DFT results

Crystal & Space group & Case & Method & Calculated band gap [eV] & measured \\
\hline
AuBr3 (gold tribromide) & P21/c & - & evGW0@r²SCAN & 2.1 & - \\
PtN2O2 & R-3m & - & r²SCAN+D3(BJ) & 1.9 & - \\
chalcopyrite zinc silicon arsenide & - & ε_biax = -3.6% in the (110) plane & evGW0@r²SCAN & 1.2 & unstrained ZnSiAs2 (chalcopyrite, I-42d): band gap = 1.7 eV (298 K) \\
CsIO3 (cesium iodate) & R3m & -2.4% biaxial strain parallel to (0001), zero out-of-plane strain & HSE06@PBE & 3.9 & unstrained CsIO3 (R3m): band gap = 4.2 eV (powder) \\